CaF2 (P42/mnm) by HSE06 → calculated minimum direct band gap 8.98 eV; vs experimental value: CaF2 (Fm-3m): smallest direct gap 12.1 eV (far-UV reflectance)
Nb2MoTe4 (P21/m) by r²SCAN+rVV10 → formation energy from the elements -0.3 eV/atom
Cr3Rh5 (Amm2) by r2SCAN → magnetic moment 0.2 μB/atom
BiCrO4 (I41md) by r²SCAN+U → volume per atom 12 A^3/atom
Mn2Be (I4/mcm) by r2SCAN → modulus of elasticity in shear 98 GPa, E-modulus 217 GPa
Sc2MnFeRu2 (Ama2) by r2SCAN → calculated band-gap energy 0.0 eV
Zr4TaWTc4C5 (Pma2), (010) facet by PBEsol → γ_surf 2.1 J/m²
LaSc(BH4)6 (Fm-3) by r2SCAN → incompressibility 31 GPa
CdBr2Cl3 (P-1), (100) facet by r²SCAN+rVV10 (remark: may be polar) → γ_surf 0.3 J/m²
MgV3Si2O8 (C2/c) by r²SCAN+U → max. atomic moment 2.14 μB, magnetisation μ_0M 0.00 T, energy of the lowest non-ferromagnetic order relative to the ferromagnetic state -277 meV per magnetic atom
MnPd4Ag (P4/mmm) by PBEsol → max. atomic moment 3.80 μB, magnetisation μ_0M 0.00 T, unsigned degree of spin polarisation at E_F 0.00 %, energy of the lowest non-ferromagnetic order relative to the ferromagnetic state -40 meV per magnetic atom
LaHf4Mo2 (P4/nmm) by r2SCAN → volume per atom 22 A^3/atom
Na4MnO4 (Fmm2) by r²SCAN+U → crystallographic density D_x 3.01 g/cc, energy relative to the most stable decomposition products 173 meV atom⁻¹
InW2N5 (P42/mnm) by r2SCAN → magnetic moment 0.0 μB/atom
NbMn2Co3B3 (Pmma) by r2SCAN → volume per atom 10 A^3/atom
ordered Mg0.25Zn0.75S (R3c) by r2SCAN → magnetic moment 0.0 μB/atom
Fr2PtSb2 (Cmcm) by r²SCAN+rVV10 → crystallographic density D_x 7.34 g/cc, energy relative to the most stable decomposition products -23 meV atom⁻¹
CoNi2B (Pnma), double counting: fixed, bands: r2scan, kelvin: 600 by r²SCAN+DMFT at 600 K with a fixed double counting, paramagnetic → paramagnetic DMFT band gap 0.0 eV, DMFT long-time local moment along one axis in the paramagnetic state, maximum over sites 0.54 μB, largest DMFT instantaneous local moment m_inst along the spin quantisation axis 1.48 μB
Mn6GaGe (P-6m2) by r2SCAN → magnetic moment 0.7 μB/atom
Be2SiO4 (I-42d) by r2SCAN → crystallographic density D_x 3.22 g/cc, energy relative to the most stable decomposition products 75 meV atom⁻¹, energy of cohesion 6.31 eV/atom; vs experimental value: Be2SiO4 (phenazite, R-3): density 3 g/cm³ (298 K)
Ti4RuGe (P-3m1) by r2SCAN → formation energy from the elements -0.5 eV/atom
Mo3Fe (Pm-3n), (110) surface by PBEsol → γ_surf 3.4 J/m²
Ca2MoO4 (Pbam) by r2SCAN → volume per atom 13 A^3/atom
SrMn2As2 (I4/mmm) by HSE06 fit to orders, Monte Carlo (remark: classical, and 983 K with the quantum factor) → T_N from exchange constants fitted to HSE06 energies of spin configurations 687 K; vs experimental value: SrMn2As2 (P-3m1): Néel temperature 120 K (by heat capacity, on a single crystal)
V2Pd7Te2 (Amm2) by PBEsol → volume per atom 17 A^3/atom
Bi2MnSnS6 (Pmn21) by r²SCAN+rVV10 → crystallographic density D_x 5.67 g/cc, energy relative to the most stable decomposition products 22 meV atom⁻¹, energy of cohesion 3.63 eV/atom
Co2NiGa3 (P-3m1), (10-13) facet by r2SCAN → vacuum work function 4.8 eV
RuNF2 (P-1) by r²SCAN+rVV10 → magnetic moment 0.0 μB/atom
BiAl2O5 (Pnma) by r²SCAN+rVV10 → magnetic moment 0.0 μB/atom
Cu12Fe17RuO40 (P-1) by r2SCAN → crystallographic density D_x 5.56 g/cc, energy relative to the most stable decomposition products 36 meV atom⁻¹, energy of cohesion 4.82 eV/atom
LaVP2 (P4/nmm) by r²SCAN+rVV10 → volume per atom 21 A^3/atom
La3TiO6 (P-1) by r²SCAN+U → formation energy from the elements -3.6 eV/atom